{"compound": "indium gallium selenide In₃GaSe₄", "space_group": "P3m1", "system": "[1-100] axis strained uniaxially by +2.4%", "method": "HSE06@PBE", "computed Eg^dir [eV]": 0.745}
{"compound": "intermetallic Fe₃Co₄Pt₅", "space_group": "Pmmm", "method": "MACE-MPA-0 (machine-learned potential)", "heat of formation [eV per atom]": -0.2}
{"compound": "copper zinc hafnium selenide Cu₂ZnHfSe₄", "space_group": "I-4", "system": "[001] axis strained uniaxially by -2%", "method": "GGA-PBEsol", "computed Eg^dir [eV]": 1.432}
{"compound": "ruthenium cobalt palladium silicide Ru₂CoPdSi₈", "space_group": "R3m", "method": "WC", "computed band gap [eV]": 0.0}
{"compound": "intermetallic Pd₂Ag₃", "space_group": "P4/mmm", "method": "PET-OMat-S (machine-learned potential)", "remark": "without LO-TO splitting", "top zone-centre optical mode [cm^-1]": 175}
{"compound": "Ga₂SeS", "system": "atomically thin sheet", "method": "HSEsol", "EA [eV]": 3.5}
{"compound": "intermetallic Fe₂RuPd₂Ni₃", "space_group": "Pmm2", "method": "GGA-PBE", "average volume per atom [Å³/atom]": 13}
{"compound": "Nb2TaGeO8", "space_group": "Pmm2", "method": "GGA-PBEsol", "average volume per atom [Å³/atom]": 11}
{"compound": "zinc indium aluminum oxide Zn₃InAlO₆", "space_group": "R3m", "system": "at 5 GPa", "method": "GGA-PBE", "remark": "doubtful: the gap is so narrow that the bands may be crossed or inverted", "computed Eg^dir [eV]": 0.115}
{"compound": "potassium beryllium nickel fluoride KBe₃NiF₉", "space_group": "P-6c2", "method": "PBE+U", "a [Å]": 6.645, "cell length c [Å]": 9.709}
{"compound": "intermetallic CoAg₂Cu₅", "space_group": "P3m1", "system": "[1-100] axis strained uniaxially by -2.25%", "method": "LDA", "net magnetic moment μ [μB per atom]": 0.2}
{"compound": "Al₂Sc₂InGa₂N₇", "space_group": "Imm2", "method": "GGA-PBEsol", "conduction-band effective mass [m0]": 0.52}
{"compound": "intermetallic NiAgIr₂", "space_group": "P4mm", "method": "GGA-PBE", "DOS within ~0.2 eV of EF [states/eV per atom]": 1.090, "Fermi velocity averaged over the Fermi surface [10⁵ m/s]": 2.875, "direction-averaged ωp [eV]": 4.784, "in-plane Drude plasma frequency [eV]": 4.956, "Drude plasma energy ħω_p along the c axis [eV]": 4.419, "direction-averaged ρλ [10⁻¹⁶ Ω m²]": 7.659}
{"compound": "aluminum hafnium carbide Al₄Hf₃C₆", "space_group": "R-3m", "system": "-2.25% biaxial strain parallel to (0001)", "method": "GGA-PBEsol", "average volume per atom [Å³/atom]": 11}
{"compound": "lead cadmium selenide PbCdSe₂", "space_group": "R3m", "method": "LDA", "heat of formation [eV per atom]": -0.4}
{"compound": "gadolinium tungsten silicide Gd₂W₃Si₄", "space_group": "P2₁/c", "method": "PBE+U", "a [Å]": 6.871, "unit-cell parameter b [Å]": 6.949, "cell length c [Å]": 6.822, "conventional unit cell angle β [deg]": 109.0}
{"compound": "stibnite-type bismuth trisulfide", "system": "-1.2% biaxial strain parallel to (001)", "method": "r2SCAN+D3(BJ)", "E(ε) − E(0) [meV atom⁻¹]": 1.890, "mean in-plane stress σ∥ (positive = tensile) [GPa]": -0.979}
{"compound": "GeSi₅N₈", "space_group": "I-4", "system": "[110] axis strained uniaxially by -0.75%", "method": "LDA", "remark": "doubtful", "conduction-band effective mass [m0]": 0.62}
{"compound": "NiAl5", "space_group": "C2/m", "method": "LDA", "DOS within ~0.2 eV of EF [states/eV per atom]": 0.385}
{"compound": "intermetallic TbNiGa₄", "space_group": "Cmcm", "method": "GGA-PBE", "average volume per atom [Å³/atom]": 17}
{"compound": "copper bismuth fluoride CuBiF₄", "space_group": "Cmmm", "method": "r²SCAN", "remark": "doubtful", "DOS within ~0.2 eV of EF [states/eV per atom]": 0.324}
{"compound": "zinc-blende mercuric telluride", "system": "at 4 GPa", "method": "Stillinger-Weber (force field)", "average volume per atom [Å³/atom]": 31, "experiment": "HgTe (F-43m) at ambient pressure: volume 33.70 Å³/atom (diffraction)"}
{"compound": "LiGaSSe", "space_group": "P3m1", "method": "LDA", "average volume per atom [Å³/atom]": 20}
{"compound": "AuPb4", "space_group": "Ccce", "system": "on the lattice of AuSn4", "method": "r²SCAN", "DOS within ~0.2 eV of EF [states/eV per atom]": 0.446}
{"compound": "CoCuRh4O8", "space_group": "F-43m", "method": "GGA-PBEsol", "remark": "doubtful", "DOS within ~0.4 eV of EF [states/eV per atom]": 0.436, "spin polarisation of the electronic states near the Fermi level [%]": -26.25}
{"compound": "TaNbN2", "space_group": "P-6m2", "system": "at 6 GPa", "method": "GGA-PBEsol", "DOS within ~0.2 eV of EF [states/eV per atom]": 0.086}
{"compound": "ZnAl2O4 spinel", "space_group": "Fd-3m", "system": "-1.2% biaxial strain in the (001) plane", "method": "PBEsol+U", "computed band gap [eV]": 4.4}
{"compound": "rock-salt hafnium monocarbide", "space_group": "Fm-3m", "method": "revPBE", "average volume per atom [Å³/atom]": 13}
{"compound": "WC-type MoN", "space_group": "P-6m2", "method": "SevenNet-0 (machine-learned potential)", "modulus of rigidity (Hill average) [GPa]": 102.6, "VRH Young's modulus [GPa]": 278.8, "elastic stiffness c11 [GPa]": 424.4, "elastic stiffness c12 [GPa]": 278.6, "elastic stiffness c13 [GPa]": 224.8, "elastic stiffness c33 [GPa]": 693.8, "experiment": "MoN (P63mc): shear modulus 190 GPa (ultrasonic sound velocities)"}
{"compound": "ilmenite-type LiTaO3", "space_group": "R-3", "system": "+1.8% shear strain between [11-20] and [0001]", "method": "GGA-PBE", "computed Eg^dir [eV]": 4.545, "experiment": "unstrained LiTaO3 (R3c): smallest direct gap 4.9 eV (298 K)"}
{"compound": "Mn₂PCl", "space_group": "P-6m2", "system": "same cell size and shape as Mn₂AsCl", "method": "HSE", "computed band gap [eV]": 2.0}
{"compound": "wurtzite cuprous chloride", "space_group": "P6₃mc", "method": "PW91", "computed Eg^dir [eV]": 0.942, "experiment": "CuCl (F-43m): band gap 3.4 eV (0 K)"}